Experiment gives unstrained ZnAl2O4 (spinel, Fd-3m) a refractive index of 1.805 (at 589 nm, artificial). HSE06+BSE predicts that ZnAl2O4 spinel (ε = -2.25% along [110], all other strain components zero) has a n at 589 nm including e–h interaction of 1.825. Measurements on Si3N4 (hexagonal) find a refractive index of 2.04 (at 589.3 nm). HSE06+BSE predicts that gamma-Si3N4 [Fd-3m, No. 227] has a n at 589 nm including e–h interaction of 2.265. G0W0+BSE gives TeO3 [R-3c] (-4.5% biaxial strain in the (11-20) plane, other dimensions held) a n at 589 nm including e–h interaction of 2.035. In the lab, unstrained HfO2 (phase not stated) shows a refractive index of 2.122 (at 589 nm). HSE06+BSE gives HfO2 [P4_2/nmc, No. 137] ((001) plane strained biaxially by -3.6%, remaining dimensions unchanged) a n at 589 nm including e–h interaction of 2.253. HSE06+BSE predicts that SrY2O4 [Fd-3m, No. 227] has a n at 589 nm including e–h interaction of 1.992. G0W0+BSE gives KNaBa2Br6 [R3, No. 146] ((0001) plane strained biaxially by +1.5%, remaining dimensions unchanged) a n at 589 nm including e–h interaction of 1.727. HSE06+BSE gives BaZnO2 [Cmcm] (-1.5% biaxial strain in the (001) plane) a n at 589 nm including e–h interaction of 2.119. HSE06+BSE predicts that MgCdO2 [R-3m, No. 166] has a n at 589 nm including e–h interaction of 2.200. HSE06+BSE predicts that La2HfO5 [Cmcm, No. 63] has a n at 589 nm including e–h interaction of 2.008. HSE06+BSE gives Mg2OS [Pmmn] (at 4 GPa) a n at 589 nm including e–h interaction of 2.279. HSE06+BSE gives YCd2SbO6 [R3, No. 146] a n at 589 nm including e–h interaction of 2.083. HSE06+BSE gives AlB2N3 [Cm, No. 8] (uniaxial strain ∥ [100]: -1%) a n at 589 nm including e–h interaction of 2.331. HSE06+BSE gives Ba2HfZrO6 [Fm-3m, No. 225] (under 20 GPa) a n at 589 nm including e–h interaction of 2.214. G0W0+BSE predicts that Rb2LiSbCl6 [Fm-3m, No. 225] (same cell size and shape as Rb2LiAlCl6) has a n at 589 nm including e–h interaction of 2.019. HSE06+BSE predicts that BaZrO3 [I4/mcm] has a n at 589 nm including e–h interaction of 2.239. HSE06+BSE gives Na2ZnSiS4 [I-4] (on the lattice of Na2ZnSiSe4) a n at 589 nm including e–h interaction of 2.333. Experiment gives unstrained SiC (4H, P63mc) a refractive index of 2.64 (at 600 nm). HSE06+BSE gives 10H-SiC [P3m1, No. 156] (uniaxial strain ∥ [0001]: -0.5%) a n at 589 nm including e–h interaction of 2.637. HSE06+BSE gives SrHOI [P63mc] (-2% biaxial strain in the (0001) plane) a n at 589 nm including e–h interaction of 2.025. Measurements on unstrained MgO (Fm-3m) find a refractive index of 1.74 (mean index). HSE06+BSE predicts that MgO [P3m1] (on the lattice of ZnO) has a n at 589 nm including e–h interaction of 1.800. HSE06+BSE gives BiAlO3 [Amm2] a n at 589 nm including e–h interaction of 2.505. G0W0+BSE gives CaMgO2 [P4/nmm] a n at 589 nm including e–h interaction of 1.919. HSE06+BSE predicts that LaSc2LuO6 [P3m1, No. 156] (same cell size and shape as LaY2LuO6) has a n at 589 nm including e–h interaction of 2.140. HSE06+BSE gives Cs3KH4O4 [P1] a n at 589 nm including e–h interaction of 1.784. Measurements on unstrained Si2N2O (Cmc21) find a refractive index of 1.74 (at 589 nm, least principal value). HSE06+BSE predicts that sinoite (Si2N2O) ((010) biaxial strain, ε = -3%) has a n at 589 nm including e–h interaction of 1.904.